Simulation summary

| compound | symmetry | case | theory | remark | calculated smallest valence-to-conduction band gap at the same k-point [eV] | experimental value |
|---|---|---|---|---|---|---|
| NaCuSe | P4/nmm | +1% axial strain in the [110] direction | PBEsol | doubtful: the gap is so narrow that the bands may be crossed or inverted | 0.017 | - |
| HfZr₃O₈ | P4̄m2 | biaxially strained by -3% in the (001) plane | BLYP | - | 4.334 | - |
| WMoSe₄ | P6̄m2 | - | GLLB-SC | - | 1.644 | WMoSe4 (alloy, P63/mmc): smallest direct gap 1.6 eV (80 K, reflectance) |
| CaF₂ | P4₂/mnm | - | LDA | - | 6.490 | CaF2 (Fm-3m): smallest direct gap 12.1 eV (far-UV reflectance) |
| MgZnSi2N4 | P21 | +1.6% uniaxial strain along [100] | PBE0@PBE | - | 6.130 | - |
| clinopyroxene MgGeO₃ | C2/c | +2.4% axial strain in the [001] direction | PBEsol | - | 2.645 | unstrained MgGeO3 (Pbca): optical gap 5.68 eV (polycrystal, 295 K, diffuse reflectance) |
| Na₂CdSnO₄ | P6̄m2 | - | r2SCAN | - | 0.961 | - |
| NaBiF₂Br₂ | P4mm | biaxially strained by -1% in the (001) plane | HSE06 | - | 2.287 | - |
| HfO₂ | Pca2₁ | -2.4% axial strain in the [010] direction | HSE06@PBE | - | 6.481 | unstrained HfO2 (phase not stated): smallest direct gap 5.9 eV |
| Si₃CO₈ | C2 | biaxially strained by -0.75% in the (001) plane | PBE0@PBE | - | 8.699 | - |
| Al₂PAs | R3m | - | PBE | - | 2.105 | - |
| LiCaN | Pnma | biaxially strained by -1% in the (001) plane | HSE06@PBE | - | 2.571 | - |
| K₄HgCS | R3m | biaxially strained by +2% in the (0001) plane | HSE06 | - | 0.958 | - |
| HfZr₂TiO₈ | Cmm2 | biaxially strained by -1.5% in the (001) plane | HSE06 | - | 4.335 | - |
| SnSi3 | P3m1 | - | HSE06 | - | 0.695 | - |
| BaAl₂HfO₆ | Imm2 | - | revPBE | - | 3.933 | - |
| Ga₄Al₄As₇Sb | Pm | -1% axial strain in the [001] direction | PBEsol | - | 0.387 | - |
| GeSi₃ | Cm | +1% axial strain in the [100] direction | HSE06@PBE | - | 1.267 | - |
| MgCd₃ZnTe₅ | Cm | - | r2SCAN | - | 1.546 | - |
| Cd₂HfSnO₆ | R3 | in the unit cell of Zn₂HfSnO₆ | HSE06+D3(BJ) | - | 3.980 | - |
| Hf2ZrGeSi2N8 | C2 | +2% uniaxial strain along [010], other dimensions held | HSE06@PBE | - | 3.091 | - |
| Al₄Se₃S | P3m1 | - | GW (G₀W₀@PBE) | - | 3.313 | - |
| double perovskite Cs₂NaInCl₆ | - | - | HSE06@PBE | - | 4.560 | optical gap 4.9 eV (powder, UV-vis absorption) |
| TlNbS3 | Pnma | - | LAK | - | 0.835 | - |
| SnSe₂ | I4̄2d | - | revPBE | - | 1.143 | SnSe2 (CdI2 type, P-3m1): smallest direct gap 1.97 eV (single crystal, 77 K, allowed direct transitions, optical absorption edge) |
| chalcopyrite AgGaS₂ | I4̄2d | biaxially strained by +1% in the (001) plane | PBE0@PBE | - | 2.654 | unstrained AgGaS2 (I-42d): band gap 2.56 eV |
| SnSSe | - | sheet, uniaxial strain of +2.4% parallel to the shortest primitive vector | PBEsol | - | 1.356 | - |
| CsKHfF₆ | P3m1 | biaxially strained by -1.2% in the (0001) plane | HSE06@PBE | - | 9.587 | - |
| In₄SbAs₂P | P4̄2m | biaxially strained by -3% in the (110) plane | r2SCAN | doubtful: the gap is so narrow that the bands may be crossed or inverted | 0.117 | - |
| Rb2KInF6 | Fm-3m | - | r2SCAN | - | 6.409 | - |
| tetragonal PbTiO₃ | P4mm | +1.6% equibiaxial strain in (001), other strain components zero | PBEsol | - | 2.148 | - |
| full-Heusler NbFe2Al | Fm-3m | +0.75% biaxial strain in the (001) plane | PBE | - | 0.261 | - |